{"formula": "AgKH2O2", "sg": "#6", "xc": "GW (G0W0 from PBE)", "theoretical bandgap [eV]": 2.7}
{"formula": "HfTiPb2O6", "sg": "#38", "case": "P = 3 GPa", "xc": "HSE03", "theoretical bandgap [eV]": 3.1}
{"formula": "Pt4SiGe3", "sg": "#6", "case": "P = 6 GPa", "xc": "PBEsol", "theoretical bandgap [eV]": 0.0}
{"formula": "rhombohedral barium titanate", "sg": "#160", "xc": "HSE03", "theoretical bandgap [eV]": 3.5, "measured": "BaTiO3 (P4mm): band gap = 3.05 eV (approximate value)"}
{"formula": "ZnCdSe2", "sg": "#156", "xc": "BLYP", "theoretical bandgap [eV]": 0.6, "measured": "ZnCdSe2 (alloy, F-43m): band gap = 2.1 eV (experimental value quoted from Adachi's 2009 compilation)"}
{"formula": "SnZrBa2O6", "sg": "#123", "xc": "r²SCAN", "theoretical bandgap [eV]": 3.0, "measured": "BaZr0.5Sn0.5O3 (alloy, Pm-3m): band gap = 4.2 eV (UV-vis diffuse reflectance at room temperature)"}
{"formula": "RbNaLi2O2", "sg": "Pmn21", "case": "+2.4% uniaxial strain along [001]", "xc": "PBE0@PBE", "theoretical bandgap [eV]": 3.8}
{"formula": "Sn2Si3Ge5", "sg": "#119", "xc": "PBE", "theoretical bandgap [eV]": 0.0}